Calculated properties

At the LC-ωPBE level, Cd1 Na1 Sb1 in P6₃/mmc shows a calculated band gap of 5.03 eV. According to r²SCAN, Al5 As1 P2 Sb2 in P1 has a calculated band gap of 1.52 eV. According to HSE06, N1 Nb1 O2 Sr1 in P4mm (shear strain of +4.5% between the [100] and [001] directions) has a calculated band gap of 3.03 eV. As measured, unstrained N1 Nb1 O2 Sr1 (phase not stated) has a band gap of 1.8 eV. At the LDA level, NbO-type tungsten mononitride (biaxially strained by +2% in the (001) plane) shows a calculated band gap of 0.00 eV. According to DD-PBE0, Ba1 Ga2 Te4 in Cccm (lattice parameters set to SrGa₂Te₄ values) has a calculated band gap of 1.15 eV. According to LDA, Br2 Ca1 Cl2 Sr1 in P1̄ has a calculated band gap of 4.58 eV. At the HSE06 level, Ag3BiS4 in I-42m (on the lattice of Ag3BiSe4) (remark: doubtful) shows a calculated band gap of 0.41 eV. At the HSE03 level, germanium carbide in Imm2 shows a calculated band gap of 0.62 eV. According to HLE16, CdZn3O4 in R-3m has a calculated band gap of 1.81 eV. When CdZn3O4 (alloy, P63mc) is measured, the band gap is 2.46 eV (film, near-band-edge luminescence). According to HSE06, As1 Be1 K1 in P6̄m2 (lattice parameters set to KBeP values) has a calculated band gap of 1.51 eV. According to PBEsol, In3GaAlP5 in Cm (at 2 GPa) has a calculated band gap of 1.29 eV. At the WC level, Ca1 Cd2 La1 in Fm3̄m shows a calculated band gap of 0.00 eV. At the HSE06 level, Ag1 Li1 Nb2 O6 in R3 shows a calculated band gap of 3.81 eV. According to AM05, zinc tin antimonide in I4̄2d (biaxially strained by +3.6% in the (001) plane) has a calculated band gap of 0.00 eV. Experiment gives unstrained ZnSnSb2 (chalcopyrite, I-42d) a band gap of 0.4 eV (298 K). According to GW (G0W0@r²SCAN), ordered In₀.₂Al₀.₈P in Imm2 (shear strain of +6.75% between the [100] and [001] directions) has a calculated band gap of 1.97 eV. According to HSE06, Cr2 Mn1 Ta1 in F4̄3m (biaxially strained by +2.4% in the (111) plane) has a calculated band gap of 0.00 eV.